Simulation summary

| Formula | Symmetry | Case | Method | Formation energy per atom [eV per atom] | experimental value |
|---|---|---|---|---|---|
| calcium magnesium gold phosphide (Ca₂MgAu₃P₃) | #194 | - | DFT (r2SCAN) | -0.80 | - |
| tantalum tungsten carbide (Ta₄WC₄) | #87 | - | DFT (PBE) | -0.52 | - |
| ordered Cs₀.₂K₀.₈Br | #129 | - | r2SCAN+rVV10 | -1.97 | - |
| MoP8 | C2/m | - | DFT (r2SCAN) | -0.18 | - |
| Tl2Pb7S10 | R3m | - | DFT (r2SCAN) | -0.46 | - |
| Li3AgO2 | Ibam | - | r2SCANh | -1.46 | - |
| CeCoGa | C2/m | - | DFT (r2SCAN) | -0.52 | - |
| intermetallic ThFe₅ | #191 | - | DFT (r2SCAN) | 0.02 | - |
| Mn₂O₃(OH) | #46 | - | r2SCAN+U | -1.67 | - |
| Sr₂(HSO₄)₂(SO₄) | #2 | - | r2SCAN+rVV10 | -1.99 | - |
| CoFeF6 | P21/c | - | r2SCAN+U | -2.38 | - |
| strontium cobalt oxide (Sr₃Co₂O₇) | #2 | - | r2SCAN+U | -1.99 | - |
| nickel cobalt manganese telluride (NiCoMn₂Te₄) | #1 | - | DFT (r2SCAN) | -0.27 | - |
| gold gallium oxide (AuGaO₂) | #194 | - | hybrid DFT (HSE06) | -1.19 | - |
| barium chloride (BaCl₃) | #166 | - | DFT (PBE) | -1.70 | - |
| thallium tantalum oxide (Tl₂Ta₄O₁₁) | #155 | spin-restricted | DFT (PBE) | -2.46 | - |
| barium vanadium antimonide (BaV₃Sb₅) | #65 | - | DFT (r2SCAN) | -0.41 | - |
| intermetallic HfGa₃ | #221 | spin-restricted | DFT (PBE) | -0.34 | HfGa3 (I4/mmm): formation enthalpy = -169.6 kJ/mol, or -0.4394 eV/atom (298 K, direct synthesis calorimetry) |
| intermetallic YbAuZn | #194 | - | DFT (PBE) | -0.63 | - |
| Pd5CdSb | P4/mmm | - | DFT (r2SCAN) | -0.40 | - |
| CsLuI2Cl2 | P2/c | - | r2SCAN+rVV10 | -2.10 | - |
| chromium vanadium fluoride (CrVF₅) | #15 | - | r2SCAN+U+rVV10 | -2.98 | - |
| niobium aluminum carbide (Nb₄AlC₃) | #194 | - | DFT (r2SCAN) | -0.65 | - |
| cesium thallium fluoride (CsTl₄F₅) | #12 | - | DFT (r2SCAN) | -2.02 | - |
| AgFeO(SO₄) | #15 | - | DFT (r2SCAN) | -1.26 | - |
| actinium beryllium fluoride (AcBe₂F₇) | #8 | - | r2SCAN+rVV10 | -3.91 | - |
| zirconium molybdenum antimonide (ZrMoSb₄) | #8 | - | DFT (r2SCAN) | -0.30 | - |
| thorium dinitride | #139 | - | DFT (r2SCAN) | -1.24 | - |
| RbI₂Cl | #123 | - | rev-vdW-DF2 | -0.98 | - |
| cobalt manganese oxide (CoMnO₃) | #65 | - | r2SCAN+U | -1.54 | - |
| iron rhodium hydride (Fe₇RhH) | #119 | - | DFT (r2SCAN) | -0.04 | - |
| Na9Au | P63/m | no spin | DFT (r2SCAN) | -0.01 | - |